Crystal, Symmetry, Case, Theory, Remark, Result, measured
tetracobalt nitride, Pm-3m, under uniaxial strain of +2.4% in the [111] direction, PBEsol, -, density of states N(E) averaged over approximately EF ± 0.2 eV 1.346 states/eV per atom; spin polarization P close to the Fermi level -78.41 %; largest local spin magnetic moment μ_spin 1.903 μ_B; E(ε) − E(0) 4.005 meV atom⁻¹; uniaxial stress (tension positive) 5.376 GPa, "Co4N (Pm-3m): ordered moment = 1.75 μB (film, for Co, 17 K, polarised neutron reflectivity at 0.5 T)"
PbCdTe2, R-3m, -, PBE, -, density of states N(E) averaged over approximately EF ± 0.2 eV 0.083 states/eV per atom, -
WVO4, Cmmm, +1% biaxial strain in the (010) plane, PBE, -, density of states N(E) averaged over approximately EF ± 0.2 eV 0.442 states/eV per atom; spin polarization P close to the Fermi level 66.32 %; largest local spin magnetic moment μ_spin 1.717 μ_B; E(ε) − E(0) 3.406 meV atom⁻¹; mean in-plane stress σ∥ (positive = tensile) 5.256 GPa, -
Ge2SbAuTe5, P3m1, +2% biaxial strain in the (0001) plane, r2SCAN+rVV10, -, density of states N(E) averaged over approximately EF ± 0.2 eV 0.534 states/eV per atom, -
ScVSe2Te2, P-6m2, +2% biaxial strain in the (0001) plane, rSCAN, -, density of states N(E) averaged over approximately EF ± 0.2 eV 0.438 states/eV per atom; spin polarization P close to the Fermi level 24.53 %; largest local spin magnetic moment μ_spin 1.266 μ_B, -
MnCoFe6, Pmm2, -, r2SCAN, -, density of states N(E) averaged over approximately EF ± 0.2 eV 1.144 states/eV per atom, -
TiTaS4, Cmmm, -, r2SCAN, -, density of states N(E) averaged over approximately EF ± 0.2 eV 0.468 states/eV per atom, -
Pd2AgSn2, P3m1, -, r2SCAN, -, density of states N(E) averaged over approximately EF ± 0.2 eV 0.298 states/eV per atom, -
rock-salt gallium monotelluride, Fm-3m, -, rev-vdW-DF2, -, density of states N(E) averaged over approximately EF ± 0.2 eV 0.418 states/eV per atom; mean Fermi velocity ⟨vF⟩ 10.97 10⁵ m/s; energy relative to the P-6m2 phase 93.10 meV atom⁻¹, -
CaZrAs2, R-3m, -, PBE, -, density of states N(E) averaged over approximately EF ± 0.2 eV 0.169 states/eV per atom; mean Fermi velocity ⟨vF⟩ 5.824 10⁵ m/s, -
2H-gold, -, "(11-20) biaxial strain, ε = +1.6%", PBE, -, density of states N(E) averaged over approximately EF ± 0.2 eV 0.303 states/eV per atom; mean Fermi velocity ⟨vF⟩ 12.86 10⁵ m/s; mean in-plane stress σ∥ (positive = tensile) 0.763 GPa, -
Au2CoIn, P3m1, on the lattice of Au2AgIn, LDA, -, density of states N(E) averaged over approximately EF ± 0.2 eV 1.021 states/eV per atom; mean Fermi velocity ⟨vF⟩ 2.573 10⁵ m/s; spin polarization P close to the Fermi level -68.49 %; largest local spin magnetic moment μ_spin 1.616 μ_B, -
InAlNSb, P3m1, -, LDA, -, density of states N(E) averaged over approximately EF ± 0.2 eV 0.229 states/eV per atom, -
manganese aluminum, Pm-3m, at the lattice parameters of MnPt, LDA, doubtful, density of states N(E) averaged over approximately EF ± 0.2 eV 1.255 states/eV per atom; mean Fermi velocity ⟨vF⟩ 2.345 10⁵ m/s; spin polarization P close to the Fermi level -25.58 %, -
Ta2W2MoN5, C2, -, PBEsol, -, density of states N(E) averaged over approximately EF ± 0.2 eV 0.407 states/eV per atom, -
TiTaVSi6, P2, -, vdW-DF-cx, -, density of states N(E) averaged over approximately EF ± 0.2 eV 0.291 states/eV per atom, -
TiWTaC3, P3m1, "(0001) biaxial strain, ε = -0.5%", PBEsol, -, density of states N(E) averaged over approximately EF ± 0.2 eV 0.343 states/eV per atom; E(ε) − E(0) 0.977 meV atom⁻¹; mean in-plane stress σ∥ (positive = tensile) -2.932 GPa, -
indium monoantimonide, P4/mmm, pressure: 1.5 GPa, PBE, -, density of states N(E) averaged over approximately EF ± 0.2 eV 0.533 states/eV per atom; mean Fermi velocity ⟨vF⟩ 10.86 10⁵ m/s, -
GeSi2C3, P3m1, -, rev-vdW-DF2, -, density of states N(E) averaged over approximately EF ± 0.2 eV 0.231 states/eV per atom, -
GeBiGaTe4, -, "freestanding sheet, at the lattice parameters of GeBiSbTe4", PBEsol, -, density of states N(E) averaged over approximately EF ± 0.2 eV 0.313 states/eV per atom, -
MnP-type platinum monosilicide, -, under uniaxial strain of -1% in the [010] direction, PBEsol, -, density of states N(E) averaged over approximately EF ± 0.2 eV 0.239 states/eV per atom; E(ε) − E(0) 0.841 meV atom⁻¹; uniaxial stress (tension positive) -1.678 GPa, -
FePtNi2, Pmma, -, revPBE, -, density of states N(E) averaged over approximately EF ± 0.2 eV 0.742 states/eV per atom; spin polarization P close to the Fermi level -55.29 %; largest local spin magnetic moment μ_spin 3.064 μ_B, -
Ga3PSb2, P3m1, -, PBEsol, -, density of states N(E) averaged over approximately EF ± 0.2 eV 0.049 states/eV per atom, -
NiAs-type NiBi, P63/mmc, -, LDA, -, density of states N(E) averaged over approximately EF ± 0.2 eV 0.636 states/eV per atom; mean Fermi velocity ⟨vF⟩ 6.180 10⁵ m/s, -